Experiment gives MnTe (P63/mmc) an ordered moment of 5 μB (NiAs type, for Mn). We ran GGA-PBEsol on α-manganese telluride and found that its average Fermi velocity is 2.834 10⁵ m/s and its largest local spin magnetic moment μ_spin is 4.017 Bohr magnetons.

In experiments on unstrained SrTiO3 (cubic perovskite, Pm-3m), the highest zone-centre phonon is 546 cm⁻¹ (earlier experimental reports). We ran MACE-MPA-0 (machine-learned potential) on strontium titanate (SrTiO3) (space group P4mm) (+1.6% isotropic strain within the (001) plane) (remark: doubtful: the cell's symmetry or starting geometry may have kept it from a lower structure; without LO-TO splitting) and found that its highest Γ-point phonon frequency is 501 1/cm.

When SrN2 (space group I4/mmm) is calculated with GGA-PBEsol, the lowest Γ-point phonon frequency excluding acoustic modes (imaginary reported as negative) is 244.9 1/cm.

We ran GGA-PBE on Al2AsSb (space group R3m) (+1% uniaxial strain along [11-20]) and found that its lowest Γ-point phonon frequency excluding acoustic modes (imaginary reported as negative) is 59.59 1/cm.

We ran SCAN on NaNbN2 (space group R-3m) (+3% biaxial strain in the (0001) plane) and found that its atomic volume is 12.6 Å³ per atom.

When titanium orthosilicate (TiSiO4) (space group Cmmm) (+2% axial strain along [001] at fixed cross-section) is calculated with GGA-PBEsol, the strain energy is 6.198 meV atom⁻¹ and the uniaxial stress σ (positive in tension) is 10.82 GPa.

We ran rev-vdW-DF2 on PbSnCTe (space group R3m) (+2% uniaxial strain along [11-20]) (remark: doubtful) and found that its strain energy is 1.576 meV atom⁻¹.

When orthorhombic perovskite barium titanate (+3.6% isotropic strain within the (001) plane) is calculated with DFT-LDA, the strain energy is 34.73 meV atom⁻¹ and the mean biaxial stress (tension positive) is 11.68 GPa.